Calculations on a neutral titanium-site vacancy (V_{Ti}) in hafnium titanium silicide (HfTiSi4) in Amm2, orthorhombic (cell size N_atoms = 30) with PBE yield a density of states within about 0.4 eV of the Fermi energy of 0.247 states/eV per atom.
Calculations on a neutral nitrogen interstitial defect (N_{i}) in hafnium tantalum silicide (HfTa2Si6) in C222, orthorhombic (cell size N_atoms = 36) with r2SCAN+D3(BJ)-ATM+SOC yield a density of states within about 0.4 eV of the Fermi energy of 0.255 states/eV per atom.
Calculations on Pd substituting for Co in fluorite-type CoSi2 in Fm-3m (25% Pd) with AM05 yield a density of states within about 0.4 eV of the Fermi energy of 0.306 states/eV per atom.
With PBEsol, we obtain for Mn substituting for Fe in AgFeO2 in R-3m (14.3% Mn) a density of states within about 0.4 eV of the Fermi energy of 0.601 states/eV per atom, a spin polarisation in the vicinity of the Fermi level of -79.54 %, a total spin magnetic moment of the cell of 8.42 Bohr magnetons and a maximum site-projected spin moment of 2.415 Bohr magnetons.
With r2SCAN, we obtain for Pt5NiGe3Si in Amm2, orthorhombic a density of states within about 0.4 eV of the Fermi energy of 0.389 states/eV per atom.
Calculations on a neutral niobium-site vacancy (V_{Nb}) in Nb2CN in Imm2, orthorhombic (cell size N_atoms = 32) with PBE yield a density of states within about 0.4 eV of the Fermi energy of 0.465 states/eV per atom.
With PBE, we obtain for a neutral nitrogen-site vacancy (V_{N}) in H-phase Ti2AlN (cell size N_atoms = 32) a density of states within about 0.4 eV of the Fermi energy of 0.560 states/eV per atom.
Calculations on intermetallic FeCu in P4/mmm, tetragonal with PBE yield a density of states within about 0.4 eV of the Fermi energy of 0.847 states/eV per atom, a spin polarisation in the vicinity of the Fermi level of -51.72 % and a maximum site-projected spin moment of 2.496 Bohr magnetons. In the lab, Fe0.5Cu0.5 (alloy, Fm-3m) shows an ordered moment of 2.35 μB (for Fe, low-temperature saturation magnetization).
With LDA, we obtain for a substitutional boron impurity at the carbon site (B_{C}) in siderite (FeCO3) in R-3c, rhombohedral (B doping level: 25%) a density of states within about 0.4 eV of the Fermi energy of 0.653 states/eV per atom, a spin polarisation in the vicinity of the Fermi level of -99.03 %, a total spin magnetic moment of the cell of 17 Bohr magnetons and a maximum site-projected spin moment of 3.520 Bohr magnetons.
Calculations on a substitutional chlorine impurity at the sulfur site (Cl_{S}) (next to 3 Mo) in tantalum molybdenum sulfide (TaMoS4) in P-6m2, hexagonal (Cl doping level: 25%) with PBE+D3(BJ) yield a density of states within about 0.4 eV of the Fermi energy of 0.698 states/eV per atom.
With PBE, we obtain for Ge substituting for As in CuPt-ordered Ga2AsSb in R3m (1 in 7) a density of states within about 0.4 eV of the Fermi energy of 0.131 states/eV per atom.
Calculations on a substitutional tungsten impurity at the niobium site (W_{Nb}) in niobium molybdenum sulfide (NbMoS4) in P-6m2, hexagonal (+3% (0001) epitaxial strain, dopant fraction 1/4) with revPBE yield a density of states within about 0.4 eV of the Fermi energy of 0.303 states/eV per atom.
With PBEsol, we obtain for a substitutional tin impurity at the silicon site (Sn_{Si}) in WGeSi in Cmcm, orthorhombic (substitution level 1/12) a density of states within about 0.4 eV of the Fermi energy of 0.211 states/eV per atom.
Calculations on O substituting for N (next to 4 Ta and 2 W) in TaWN2 in Pmm2 (25% O) with r2SCAN yield a density of states within about 0.4 eV of the Fermi energy of 0.492 states/eV per atom.
Calculations on a neutral hydrogen interstitial defect (H_{i}) in indium copper oxide (In3Cu5O4) in P2, monoclinic (cell size N_atoms = 24) with PBE yield a density of states within about 0.4 eV of the Fermi energy of 0.141 states/eV per atom.
With AM05, we obtain for intermetallic HgIn in R-3m, rhombohedral ((0001) biaxial strain, ε∥ = +2.4%) a density of states within about 0.4 eV of the Fermi energy of 0.407 states/eV per atom.
With PBE, we obtain for N substituting for C in NbWCSi in Pmm2 (25% N) a density of states within about 0.4 eV of the Fermi energy of 0.416 states/eV per atom.
With PBE+rVV10L, we obtain for a neutral O vacancy in InCu3O2 in R-3m (24-atom cell) (remark: doubtful: the average over energy may be far from the value at the Fermi level itself, and can even change the other way) a density of states within about 0.4 eV of the Fermi energy of 0.119 states/eV per atom.
With r2SCAN, we obtain for neutral interstitial carbon (C_{i}) in titanium mercury carbide (Ti2HgC2) in P4mm, tetragonal (cell size N_atoms = 40) a density of states within about 0.4 eV of the Fermi energy of 0.307 states/eV per atom.
With PBE, we obtain for a substitutional tantalum impurity at the titanium site (Ta_{Ti}) in titanium tungsten silicide (TiWSi4) in F222, orthorhombic (substitution level 1/6) a density of states within about 0.4 eV of the Fermi energy of 0.348 states/eV per atom.
Calculations on NaSr3IrO6 in R-3c with PW91 yield a density of states within about 0.4 eV of the Fermi energy of 0.422 states/eV per atom, a spin polarisation in the vicinity of the Fermi level of -47.05 % and a maximum site-projected spin moment of 1.060 Bohr magnetons.
With PBEsol, we obtain for a neutral boron interstitial defect (B_{i}) in intermetallic CoAu3 in Pm-3m, cubic (cell size N_atoms = 32) (remark: doubtful) a density of states within about 0.4 eV of the Fermi energy of 1.048 states/eV per atom.
With PBE+D3(BJ), we obtain for niobium tungsten sulfide (NbWS4) in Pm, monoclinic a density of states within about 0.4 eV of the Fermi energy of 0.418 states/eV per atom.
Calculations on Bi substituting for W in NbW2MoSe8 in P-6m2 (25% Bi) with r2SCAN yield a density of states within about 0.4 eV of the Fermi energy of 0.293 states/eV per atom.
Calculations on NiAsP in Pca2_1, orthorhombic with PBE+rVV10L yield a density of states within about 0.4 eV of the Fermi energy of 0.229 states/eV per atom.
Calculations on a substitutional gold impurity at the ruthenium site (Au_{Ru}) (site 5 of 6) in intermetallic Ru2PtAg in P3m1, trigonal (Au doping level: 5.56%) with PBE yield a density of states within about 0.4 eV of the Fermi energy of 0.767 states/eV per atom.
Calculations on a substitutional strontium impurity at the calcium site (Sr_{Ca}) in CaMn2PAs in P3m1, trigonal (substitution level 1/6) with LDA yield a density of states within about 0.4 eV of the Fermi energy of 0.762 states/eV per atom, a spin polarisation in the vicinity of the Fermi level of 0.94 %, a total spin magnetic moment of the cell of 19.85 Bohr magnetons and a maximum site-projected spin moment of 1.672 Bohr magnetons.
Calculations on L12 Fe3Pt with LDA yield a density of states within about 0.4 eV of the Fermi energy of 1.396 states/eV per atom, a spin polarisation in the vicinity of the Fermi level of -8.57 % and a maximum site-projected spin moment of 2.340 Bohr magnetons. In experiments on Fe3Pt (Pm-3m), the ordered moment is 2.7 μB (for Fe).
Calculations on a neutral hydrogen interstitial defect (H_{i}) in tungsten tin sulfide (WSn3S8) in R-3m, rhombohedral (cell size N_atoms = 24) with PW91 yield a density of states within about 0.4 eV of the Fermi energy of 0.238 states/eV per atom.
With r2SCAN, we obtain for a substitutional lithium impurity at the gold site (Li_{Au}) in intermetallic AuCu3Sn4 in C2/m, monoclinic (substitution level 1/4) a density of states within about 0.4 eV of the Fermi energy of 0.324 states/eV per atom.
Calculations on Hf3C2N in C2/m, monoclinic with PBEsol yield a density of states within about 0.4 eV of the Fermi energy of 0.187 states/eV per atom.
Calculations on cobalt nickel silicide (Co2NiSi6) in P-3m1, trigonal with optB88-vdW yield a density of states within about 0.4 eV of the Fermi energy of 0.245 states/eV per atom.